Computed values

| crystal | symmetry | case | functional | remark | result | expt. |
|---|---|---|---|---|---|---|
| Ca2LaPt2PdGa3 | Amm2, No. 38 | external pressure of 6 GPa | MACE-MPA-0 (machine-learned potential) | - | volume per atom 19.6 Å³ per atom | - |
| Sr2CN2H2 | P-3m1, No. 164 | - | HSE06 | - | theoretical minimum direct energy gap 4.787 eV; hole eff. mass (directional harmonic avg.) 1.276 m_e; isotropic shear modulus μ (Hill approximation) 17.83 GPa; Young's modulus E in the Hill approximation 47.57 GPa; C11 77.85 GPa; C12 26.21 GPa | - |
| barium lithium phosphide BaLi4P2 | R-3m, No. 166 | - | r2SCAN | - | hole eff. mass (directional harmonic avg.) 0.531 m_e | - |
| VIr4Pd3 | I4/mmm | - | r2SCAN | - | density ρ 16.62 g/cm3; average nearest-neighbor distance 2.671 Å; lattice parameter along the a axis 3.855 Å; lattice parameter c 15.32 Å; mean distance d_avg of the 12 nearest atoms from the Pd site 2.736 Å | - |
| rubidium nickel fluoride RbNiF3 | Pm-3m, No. 221 | lattice parameters set to KNiF3 values | PBEsol | - | net spin moment 0.00 μB per atom | unstrained RbNiF3 (6H hexagonal perovskite, P63/mmc): saturation moment per atom = 0.152 μB (4.2 K) |
| chromium sulfide CrS | P63/mmc, No. 194 | - | LDA | not the ground state; doubtful: it relaxed to a cell whose proportions differ from the given one's by over 8% | density of states N(E) averaged over approximately E_F ± 0.2 eV 1.277 states/eV per atom; ⟨v_F⟩ 2.709 10⁵ m/s; highest spin moment of any atom 0.000 μB | CrS (C2/c): ordered moment = 3.4 μB (for Cr, 77 K) |
| Y2WMoSi2C | Cm, No. 8 | +2% strain along [001], no Poisson relaxation | LDA | - | density of states N(E) averaged over approximately E_F ± 0.2 eV 0.282 states/eV per atom | - |
| stannite Cu2HgGeS4 | - | under uniaxial strain of -2% in the [100] direction | PET-MAD-S 1.6 (machine-learned potential) | - | volume per atom 19.8 Å³ per atom | unstrained Cu2HgGeS4 (I-42m): volume = 19.84 Å³/atom (diffraction) |